Computed values

formula & space group & system & method & remark & result & experimental value \\
\hline
SnPF & P-6m2, No. 187 & - & PET-MAD-S 1.6 (machine-learned potential) & without LO-TO splitting & highest-frequency Γ mode without LO–TO splitting 267 1/cm & - \\
Ni$_2$In$_3$ & P-3m1, No. 164 & - & PBEsol & - & E$_{form}$ -0.2 eV atom⁻¹ & formation enthalpy = -104 kJ/mol (at 298 K) \\
Cs2AgInI6 & Fm-3m & - & PBE+D3(BJ) & - & average volume per atom 42 Å3/atom & - \\
MgSnSiO$_5$ & Amm2, No. 38 & +1.6% uniaxial strain along [001] & r²SCAN+SOC & - & effective mass of electrons 0.38 m_0 & - \\
ordered Sc$_{1.5}$Al$_{1.5}$YN$_4$ & Cm, No. 8 & -0.8% biaxial strain in the (010) plane & PBE & - & directionally averaged hole effective mass (harmonic mean) 1.436 m_0; energy relative to the unstrained structure 1.470 meV/atom; average in-plane stress (σ$_{xx}$ + σ$_{yy}$)/2 (tensile > 0) -2.524 GPa & - \\
ordered Ga$_{0.5}$Al$_{0.5}$P & Pmn2$_1$, No. 31 & -3% biaxial strain in the (001) plane & PET-OMAD-S+D3(BJ) (machine-learned potential) & - & energy relative to the unstrained structure 14.15 meV/atom; average in-plane stress (σ$_{xx}$ + σ$_{yy}$)/2 (tensile > 0) -3.957 GPa & - \\
Lu$_3$Sc$_5$S & P-62m, No. 189 & - & r²SCAN+SOC & - & electronic density of states near the Fermi level (within about 0.2 eV) 1.082 states/eV per atom & - \\
Mg$_2$SbI & P-6m2, No. 187 & at 0.5 GPa & PBE & - & electronic density of states at the Fermi level N(E$_F$) 0.118 states/eV per atom & - \\
ordered Mg$_{0.25}$Cd$_{0.5}$Hg$_{0.25}$Se & Amm2, No. 38 & - & PBE & - & average volume per atom 29 Å3/atom & - \\
Rb$_2$Sn$_2$O$_3$ & R-3m, No. 166 & +0.5% biaxial strain in the (0001) plane & PBE & doubtful: the differences between the cells may be largely numerical noise or rounding & directionally averaged hole effective mass (harmonic mean) 0.253 m_0 & - \\
Co3NiSi8 & Cmmm & - & LDA & - & E$_{form}$ -0.6 eV atom⁻¹ & - \\
SnSi$_2$Ge$_3$ & Imm2, No. 44 & -0.5% uniaxial strain along [001] & GFN1-xTB (tight binding) & - & average volume per atom 24 Å3/atom & - \\